vdW-DF3-opt2 run on RuCuZn2 in Fm-3m, #225 (remark: doubtful: it includes the strain energy of another functional's geometry) finished: enthalpy of formation = -0.01 eV/atom
r2SCAN+rVV10 run on Hf4MoGa in P4/mcc, #124 finished: DOS near EF (about ±0.4 eV) = 0.891 states/eV per atom
GW (G₀W₀@PBE) run on HfZrO4 (HZO) in P-4m2, #115 finished: computed band-gap energy = 5.88 eV
mBJ run on Ni2SiO4 in Fd-3m, -1.5% uniaxial strain along [111] finished: hole effective mass mh* harmonically averaged over directions = 1.596 m0, maximum spin magnetic moment on a single atom = 1.780 Bohr magnetons; vs lab value: unstrained Ni2SiO4 (Pnma): ordered moment 2.08 μB (for Ni, 2 K, neutron powder diffraction)
HSE06 run on CoTeO in P4/nmm, #129 (remark: doubtful: it includes the strain energy of another functional's geometry) finished: enthalpy of formation = -0.43 eV/atom
AM05 run on ZnInGaSnN4 in Aem2, #39, Cm order with 100% unlike pairs (remark: doubtful: it includes the strain energy of another functional's geometry) finished: enthalpy of formation = -0.24 eV/atom
LDA run on Cu2ZnPbSe4 in I-42m, #121 (remark: doubtful: it includes the strain energy of another functional's geometry) finished: enthalpy of formation = -0.28 eV/atom
r2SCAN run on CaCoCuSi2 in I-4m2, #119 (remark: doubtful: a missing or small moment may come from starting with too little spin, or none) finished: volume = 15.4 Å3/atom
rSCAN run on AuPbBi in P3m1, #156, +2% biaxial strain in the (0001) plane finished: volume = 29.9 Å3/atom
PBEsol run on MgHg3S4 in C2/m finished: volume = 20.8 Å3/atom
r2SCAN+D3(BJ) run on SF6 (sulfur hexafluoride) in Im-3m, #229, at 6 GPa (remark: doubtful) finished: hole effective mass mh* harmonically averaged over directions = 4.628 m0
Stillinger-Weber (force field) run on HgZnSSe in R3m, #160 finished: bulk modulus K = 68 GPa